{"formula": "ordered SnSe0.5Te0.5", "sg": "Pmmn", "xc": "DFT-HSE06", "E_form [eV per atom]": -0.3}
{"formula": "La3SnO", "sg": "Pm-3m", "xc": "HISS", "electronic DOS in a window of about ±0.2 eV centered on the Fermi energy [states/eV per atom]": 0.750}
{"formula": "GaAg3", "sg": "Pm-3m", "xc": "rev-vdW-DF2", "E_form [eV per atom]": 0.0}
{"formula": "MgZrAg", "sg": "P4/nmm", "xc": "PET-OMat-S (machine-learned potential)", "lowest optical-branch frequency at the BZ center (negative for an imaginary mode) [cm⁻¹]": 71.89}
{"formula": "In3GaTeSe3", "sg": "Pm", "xc": "EV93", "mh* (harmonic average over directions) [m₀]": 0.812}
{"formula": "Au2Al2Se3S", "sg": "P1", "xc": "DFT-PBEsol", "E_form [eV per atom]": -0.5}
{"formula": "Mg2Co3Ga", "sg": "R-3m", "case": "-1% biaxial strain parallel to (0001)", "xc": "LDA (VWN)", "magnetic moment per atom [μB per atom]": 0.6}
{"formula": "KSnSb", "sg": "P3m1", "case": "on the lattice of RbSnSb", "xc": "DFT-r2SCAN", "calculated electronic band gap [eV]": 0.4, "experiment": "unstrained KSnSb (P63mc): band gap = 0.54 eV (powder, diffuse reflectance)"}
{"formula": "hexagonal-diamond germanium", "case": "shear strain of +4.5% between the [0001] and [11-20] directions", "xc": "rSCAN", "E_strain [meV per atom]": 6.369, "τ_shear [GPa]": 1.957}
{"formula": "MgCd2Hg3Te6", "sg": "P3m1", "xc": "DFT-PBEsol", "Hill shear modulus [GPa]": 13.23, "VRH-averaged elastic modulus E [GPa]": 35.78, "elastic stiffness coefficient c11 [GPa]": 62.85, "elastic stiffness coefficient c12 [GPa]": 32.29, "elastic stiffness coefficient c13 [GPa]": 27.41, "elastic stiffness coefficient c33 [GPa]": 64.30}
{"formula": "Ba3Ta2O8", "sg": "R-3m", "xc": "r²SCAN+D3(BJ)-ATM", "remark": "doubtful", "mh* (harmonic average over directions) [m₀]": 4.791}
{"formula": "PdNiAuIn", "sg": "Pmmm", "case": "-3% biaxial strain in the (001) plane, other dimensions held", "xc": "SevenNet-0 (machine-learned potential)", "remark": "doubtful: it relaxed to a cell whose proportions differ from the given one's by over 8%; without LO-TO splitting", "top zone-centre optical mode [cm⁻¹]": 222}
{"formula": "Sc6As2PS3", "sg": "C2/m", "xc": "DFT-r2SCAN", "unit-cell edge length a [Å]": 6.522, "b [Å]": 11.30, "lattice parameter c [Å]": 6.518, "density ρ [g cm⁻³]": 4.011, "nearest-neighbor distance averaged over all atoms [Å]": 2.630, "lattice parameter β (conventional cell) [deg]": 109.5}
{"formula": "ordered Zn0.5Cd0.5S", "sg": "Pmc2_1", "xc": "DFT-PBEsol", "Tr(κL)/3 at room temperature [W/m·K]": 12.45, "Tr(κL)/3 at room temperature with zero isotopic mass variance [W/m·K]": 13.22}
{"formula": "NaFeO6Cl", "sg": "P312", "xc": "SCAN", "remark": "doubtful", "electron effective mass [m₀]": 5.52}
{"formula": "Ca3SiO", "sg": "Imma", "xc": "DFT (LDA)", "V/N [Å³/atom]": 20, "experiment": "Ca3SiO (Pnma): volume = 20.98 Å³/atom (diffraction)"}